Simulation summary

MACE-MPA-0 (machine-learned potential) gives AlNbO4 (aluminum niobate) (space group P2_1, #4) a cell volume per atom of 10.2 Å³ per atom.
PET-OMAD-S (machine-learned potential) predicts that spinel magnesium gallate (space group Fd-3m, #227) ((001) in-plane biaxial strain of -2%) has an E_strain of 5.427 meV atom⁻¹ and an average in-plane stress (tensile positive) of -4.197 GPa.
LDA+SOC predicts that TiTaRu2 (space group Fm-3m) (at 3 GPa) has a calculated E_gap of 0.00 eV.
PBE gives YSc2GaN4 (space group P4/mmm, #123) a second-order elastic constant C13 of 119.0 GPa, a second-order elastic constant C33 of 340.9 GPa, a second-order elastic constant C44 of 127.0 GPa, a ν_H of 0.223, a speed of sound (longitudinal, polycrystalline) of 8.001 km/s and an aggregate shear-wave velocity V_S of 4.779 km/s.
HSE06@PBE gives GaAlS3 (space group R-3, #148) a calculated E_gap of 2.31 eV.
RPBE+D3 predicts that γ-GaSe (space group R3m) has a formation enthalpy of -0.62 eV/atom. As measured, GaSe (P-6m2) has a formation enthalpy of -159 kJ/mol (298 K).
PBEsol predicts that defect chalcopyrite zinc indium selenide ((001) in-plane biaxial strain of +2.25%) has a cell volume per atom of 27.0 Å³ per atom. In the lab, unstrained ZnIn2Se4 (I-4) shows a volume of 26.60 Å³/atom (diffraction).
HSE06 gives InAl3B2N6 (space group P3m1, #156) a calculated E_gap of 2.15 eV.
PBE gives Pb7S4Se3 (space group R-3m, #166) (remark: doubtful) a m_h* (harmonic average over directions) of 0.132 m0.
B3LYP predicts that TiSiN2O (space group Cc, #9) ((010)-plane biaxial strain: +2.4%, cell clamped out of plane) has a calculated smallest valence-to-conduction band gap at the same k-point of 3.877 eV.
PBE+D3(BJ) gives Sn2BrI3 (space group P3m1, #156) a second-order elastic constant C13 of 8.89 GPa, a second-order elastic constant C33 of 18.44 GPa, a second-order elastic constant C44 of 6.22 GPa and a ν_H of 0.287.
PBE+U gives Y2MoCrO7 (space group Imma, #74) a calculated band gap on the k-point mesh, which may exceed the true gap (0 if below 0.1 eV) of 0.89 eV.